At the HSE06 hybrid DFT level, Co2Ni5PdPt (P-1, No. 2) (P-1 order with 0% unlike pairs) (remark: doubtful: the cells may be in different spin or electronic states, so their differences needn't come from the stated change) shows a DOS within ~0.4 eV of EF of 0.305 states/eV per atom, an electron spin polarization in an energy window around EF of -35.70 % and a largest local magnetic moment (spin contribution) of 2.292 μ_B. At the DFT (PBEsol) level, NiPd2Si8Ti5 (Pm, No. 6) shows a DOS within ~0.4 eV of EF of 0.464 states/eV per atom. At the HSE06 hybrid DFT level, Hf5PbSe8 (C2/m) shows a DOS within ~0.4 eV of EF of 0.361 states/eV per atom. According to r2SCAN meta-GGA, Al6NbTi (Cmme, No. 67) has a DOS within ~0.4 eV of EF of 0.289 states/eV per atom. According to r2SCAN meta-GGA, Ge3NiY2 (P6/mmm, No. 191) (+1.5% biaxial strain in the (11-20) plane) has a DOS within ~0.4 eV of EF of 0.358 states/eV per atom, a strain-induced change in total energy of 4.993 meV per atom and a ⟨σ∥⟩ (tension positive) of 2.782 GPa. At the r2SCAN+rVV10 level, Al8NbNi2 (Immm, No. 71) (+4.5% biaxial strain in the (100) plane) (remark: doubtful: the average over energy may be far from the value at the Fermi level itself, and can even change the other way) shows a DOS within ~0.4 eV of EF of 0.300 states/eV per atom. According to DFT (PBEsol), Au4Cr (I4/m, No. 87) (spins parallel) has a DOS within ~0.4 eV of EF of 0.615 states/eV per atom, an electron spin polarization in an energy window around EF of 48.27 % and a largest local magnetic moment (spin contribution) of 3.398 μ_B. As measured, Au4Cr (Au4X structure, I4/m) has an ordered moment of 3.2 μB (for Cr, literature magnetic measurement). According to PBEsol+SOC, AuFe2Ru9 (P4/mmm, No. 123) has a DOS within ~0.4 eV of EF of 1.196 states/eV per atom, a largest local magnetic moment (spin contribution) of 1.527 μ_B and a max. abs. orbital moment on a single atom of 0.047 μ_B. At the PBEsol+SOC level, WAl12 (Im-3) shows a DOS within ~0.4 eV of EF of 0.344 states/eV per atom. According to DFT (PBEsol), ordered Ag2Sn0.5Si0.5S3 (Cm, No. 8) (+4.5% shear strain between [100] and [010]) has a DOS within ~0.4 eV of EF of 0.127 states/eV per atom, a strain-induced change in total energy of 2.505 meV per atom and a shear stress of 0.808 GPa. According to DFT-LDA, Ni2Pd4Cu3In3 (P3m1) has a DOS within ~0.4 eV of EF of 0.562 states/eV per atom. According to DFT (PBEsol), Au9Bi2In3Sb (R3, No. 146) has a DOS within ~0.4 eV of EF of 0.348 states/eV per atom.